Computed values

SrCaBe₂O₄ (space group I4̄, no. 82) was studied in evGW0 from r2SCAN, where its least direct gap by evGW0 equals 7.87 eV. Y₂AgGaO₅ (space group P31m, no. 157) was studied in evGW0 from r2SCAN, where its least direct gap by evGW0 equals 4.46 eV. RuO4 (space group C2/c) was studied in evGW0 from r2SCAN, where its least direct gap by evGW0 equals 5.36 eV. Within evGW0 from r2SCAN, La₄O₄SeS₂ (space group Amm2, no. 38) is found to have a least direct gap by evGW0 of 4.04 eV. Within evGW0 from r2SCAN, CrVO4-type InPO₄ is found to have a least direct gap by evGW0 of 6.25 eV. Within evGW0 from r2SCAN, Zn2GeO4 (space group P4122) is found to have a least direct gap by evGW0 of 4.67 eV. Experimentally, Zn2GeO4 (R-3) has a band gap of 4.68 eV. AgGa6Br6Cl5 (space group P1) was studied in evGW0 from r2SCAN, where its least direct gap by evGW0 equals 3.93 eV. GaAl₂N₃ (space group Cmc2₁, no. 36) was studied in evGW0 from r2SCAN, where its least direct gap by evGW0 equals 5.55 eV. In experiments on GaAl2N3 (alloy, P63mc), the band gap is 4.87 eV (film, optical transmittance and reflectance). Y₂AgAlO₅ (space group P6̄m2, no. 187) was studied in evGW0 from r2SCAN, where its least direct gap by evGW0 equals 5.49 eV. Si₆C₆H₇ (space group Cm, no. 8) was studied in evGW0 from r2SCAN, where its least direct gap by evGW0 equals 4.28 eV. InAl₃P₄ (space group Pmc2₁, no. 26) was studied in evGW0 from r2SCAN, where its least direct gap by evGW0 equals 2.97 eV. Within evGW0 from r2SCAN, PtGe2O6 (space group P42/mnm) is found to have a least direct gap by evGW0 of 3.95 eV. Within evGW0 from r2SCAN, As₄S₄ (space group C2/c, no. 15) is found to have a least direct gap by evGW0 of 3.25 eV. GaBrCl (space group C2/m) was studied in evGW0 from r2SCAN, where its least direct gap by evGW0 equals 5.31 eV. Li₉MoN₅ (space group I4̄, no. 82) was studied in evGW0 from r2SCAN, where its least direct gap by evGW0 equals 4.26 eV. Li₃Ag₂Sc₃In₂O₁₀ (space group P3̄m1, no. 164) was studied in evGW0 from r2SCAN, where its least direct gap by evGW0 equals 4.71 eV. orthorhombic La₂TiO₅ was studied in evGW0 from r2SCAN, where its least direct gap by evGW0 equals 6.33 eV. Within evGW0 from r2SCAN, α-CsCl is found to have a least direct gap by evGW0 of 8.74 eV. Experiment gives it a band gap of 8.3 eV. Within evGW0 from r2SCAN, CsBiO(SO₄) (space group P1̄, no. 2) is found to have a least direct gap by evGW0 of 6.83 eV. Within evGW0 from r2SCAN, SnSiO₄ (space group I4₁/amd, no. 141) is found to have a least direct gap by evGW0 of 5.38 eV. Zn₄GeSiO₈ (space group F4̄3m, no. 216) was studied in evGW0 from r2SCAN, where its least direct gap by evGW0 equals 5.00 eV. Within evGW0 from r2SCAN, AlS (space group P6₃/mmc, no. 194) is found to have a least direct gap by evGW0 of 3.91 eV. Within evGW0 from r2SCAN, Sn₅Ge₃O₁₂ (space group R3̄, no. 148) is found to have a least direct gap by evGW0 of 4.90 eV.